Q: What does rev-vdW-DF2 give for Mo4WAl (space group C2/m)?
A: The density of states N(E) averaged over approximately EF ± 0.4 eV is 0.598 states/eV per atom.

Task: estimate the DFT (r2SCAN) result for In_Nb in Nb3Te4 (space group P6_3/m, #176) (1/18 substitution).
Answer: density of states N(E) averaged over approximately EF ± 0.4 eV 0.385 states/eV per atom

Task: estimate the DFT (PBEsol) result for Co substituting for Ni in L12 MnNi3 (space group Pm-3m) (1 in 24).
Answer: density of states N(E) averaged over approximately EF ± 0.4 eV 1.179 states/eV per atom, degree of spin polarisation around EF 17.48 %, total magnetic moment per cell 36.93 μB and maximum spin magnetic moment on a single atom 3.028 μB

Q: What does hybrid DFT (HSE06) give for NpSi2 (space group C2/c, #15)?
A: The density of states N(E) averaged over approximately EF ± 0.4 eV is 0.465 states/eV per atom and the maximum spin magnetic moment on a single atom is 3.565 μB.

Task: estimate the r2SCAN-L result for neutral V_Ca in CaO6PtRa2 (space group Fm-3m, #225) (40 atoms per supercell).
Answer: density of states N(E) averaged over approximately EF ± 0.4 eV 0.714 states/eV per atom

Task: estimate the DFT (PBEsol) result for neutral V_Al (next to 8 Co, 3 Ni and 1 Rh) in Al3Co6Ni2Rh (space group Fmmm, #69) (36 atoms per supercell) (remark: doubtful: it relaxed to a cell whose proportions differ from the given one's by over 8%).
Answer: density of states N(E) averaged over approximately EF ± 0.4 eV 1.211 states/eV per atom, degree of spin polarisation around EF -48.23 %, total magnetic moment per cell 27.63 μB and maximum spin magnetic moment on a single atom 1.514 μB

Task: estimate the DFT (PBEsol) result for a neutral Sc-on-Rh antisite in Sc3Rh2PdGa3 (space group P31m) (27-atom cell).
Answer: density of states N(E) averaged over approximately EF ± 0.4 eV 0.645 states/eV per atom

Task: estimate the DFT (r2SCAN) result for BCo3 (space group Pnma, #62).
Answer: density of states N(E) averaged over approximately EF ± 0.4 eV 0.817 states/eV per atom, degree of spin polarisation around EF -64.21 % and maximum spin magnetic moment on a single atom 1.546 μB
When it is measured, the ordered moment is 1.116 μB (for Co, saturation magnetization).

Task: estimate the DFT (r2SCAN) result for a neutral Mo-on-N antisite in ZrMo3C2N2 (space group C2/m) (32-atom cell).
Answer: density of states N(E) averaged over approximately EF ± 0.4 eV 0.316 states/eV per atom

Task: estimate the DFT (r2SCAN) result for neutral V_Ta in NiTa (space group P4/mmm, #123) (32 atoms per supercell).
Answer: density of states N(E) averaged over approximately EF ± 0.4 eV 0.917 states/eV per atom

Task: estimate the DFT (r2SCAN) result for Sn_Nb in A15 Nb3Si (space group Pm-3n, #223) (1/24 substitution).
Answer: density of states N(E) averaged over approximately EF ± 0.4 eV 0.789 states/eV per atom

Task: estimate the DFT (r2SCAN) result for AlCuNb (space group I4mm, #107).
Answer: density of states N(E) averaged over approximately EF ± 0.4 eV 0.379 states/eV per atom